First-principles data

According to DFT (LDA), 2H-WSSe (+4.5% shear strain between [1-100] and [11-20]) has a calculated direct gap Eg,dir of 1.793 eV. Experiment gives WSSe (alloy, P63/mmc) an optical gap of 1.77 eV (1 layer, micro-photoluminescence peak). According to DFT-PBEsol, trigonal Co9Mn5 (P3m1, trigonal) has a density of 9.461 g cm⁻³, a mean nearest-neighbour (NN) spacing of 2.397 Å, an a-axis lattice constant of 2.444 Å, a c-axis lattice parameter of 27.32 Å and an average distance from the Mn site to its 12 nearest neighbors of 2.420 Å. At the SevenNet-0 (machine-learned potential) level, tetragonal calcium metatantalate (P4_2/mnm, tetragonal) shows a lowest zone-center optical phonon frequency (negative if imaginary) of 31.56 1/cm. At the PET-OMat-S (machine-learned potential) level, orthorhombic TaTi2RuO8 (Pmmm, orthorhombic) shows a K0 of 215 GPa. According to DFT-r2SCAN, Ta4AlC3 (P63/mmc) has an enthalpy of formation of -0.68 eV atom⁻¹. At the DFT (LDA) level, tetragonal MnNiAl2 (P4/mmm, tetragonal) shows a total magnetic moment per atom of 0.53 Bohr magnetons per atom. In the lab, Ni0.5Mn0.5Al (alloy, Pm-3m) shows a saturation moment per atom of 0.385 μB (4 K, vibrating sample magnetometry). According to DFT (LDA), trigonal TiSnNbS6 (P3m1, trigonal) (+1% uniaxial strain along [11-20]) has a DOS within ~0.2 eV of EF of 0.310 states/eV per atom. According to GFN1-xTB (tight binding), monoclinic ordered Ge0.25Si0.75 (P2/m, monoclinic) has a volume of 22.5 Å^3/atom. At the LDA (VWN) level, monoclinic manganese(II) bromide (C2/m, monoclinic) shows a largest local magnetic moment (spin contribution) of 4.370 μ_B. As measured, MnBr2 (CdI2 type, P-3m1) has an ordered moment of 5 μB (for Mn). According to DFT-r2SCAN, a sheet of SnZnSe2 (on the lattice of SnZnS2) (remark: doubtful) has a VBM depth below vacuum of 4.62 eV. According to r²SCAN+rVV10, monoclinic ordered Ta0.5Nb0.5N (Pm, monoclinic) (remark: doubtful: it includes the strain energy of another functional's geometry) has an enthalpy of formation of -1.45 eV atom⁻¹. At the PBE+D3 level, chalcopyrite AgGaS2 (I-42d) (+2% biaxial strain in the (001) plane) shows a strain-induced change in total energy of 2.892 meV/atom and an avg. in-plane stress (+ = tension) of 1.108 GPa. According to PET-MAD-S 1.6 (machine-learned potential), tetragonal GeSc2Te4 (I-4m2, tetragonal) has a lowest zone-center optical phonon frequency (negative if imaginary) of -69.91 1/cm. At the SCAN level, B1 niobium carbide shows a volume of 11.4 Å^3/atom. In the lab, it shows a volume of 11.16 Å³/atom (diffraction). According to DFT-PBEsol, Hg2Zn2S3Se (P3m1) has a volume of 23.1 Å^3/atom. According to DFT-PBEsol, orthorhombic RbNa5S6 (Amm2, orthorhombic) (-1.5% biaxial strain in the (010) plane) has a calculated band gap of 0.74 eV. At the PET-MAD-S 1.6 (machine-learned potential) level, orthorhombic Sc6InN7 (Immm, orthorhombic) (-3% uniaxial strain along [010]) shows a strain-induced change in total energy of 12.70 meV/atom and a tension-positive uniaxial stress of -12.24 GPa. According to AM05, rhombohedral MgHfSb2 (R-3m, rhombohedral) has a calculated band gap of 0.00 eV. According to DFT-PBE, monoclinic GeSi2N4 (Pm, monoclinic) (-2% biaxial strain in the (001) plane) has an a-axis lattice constant of 7.654 Å, a b of 2.935 Å, a c-axis lattice parameter of 7.886 Å, a density of 3.950 g cm⁻³, a mean nearest-neighbour (NN) spacing of 1.753 Å and a smallest first-neighbour distance of germanium of 1.810 Å. At the rVV10 level, orthorhombic ordered W0.5Mo0.5O3 (Pmc2_1, orthorhombic) (-0.5% uniaxial strain along [010]) shows a strain-induced change in total energy of 0.194 meV/atom and a tension-positive uniaxial stress of -0.947 GPa. At the DFT-PBE level, trigonal Hf3S5Se (P3m1, trigonal) shows an average electron effective mass of 0.55 m0. At the DFT-PBE level, trigonal CoPt3Al6 (P3m1, trigonal) shows a calculated band gap of 0.00 eV. At the RPBE level, a two-dimensional (2D) nanosheet of boron phosphide (remark: without LO-TO splitting) shows a highest optical phonon frequency at Γ of 951 1/cm. According to DFT-PBEsol, B2 ruthenium aluminide (Pm-3m, cubic) (-2% biaxial strain in the (001) plane) has a density of 8.225 g cm⁻³, a mean nearest-neighbour (NN) spacing of 2.562 Å, a smallest first-neighbour distance of aluminum of 2.562 Å, a d_max from Al to its first coordination shell of 2.562 Å and an out-of-plane strain ε⊥ for the (001) orientation of 2.084 %. In the lab, unstrained RuAl (CsCl type (B2), Pm-3m) shows a density of 7.87 g/cm³ (theoretical density).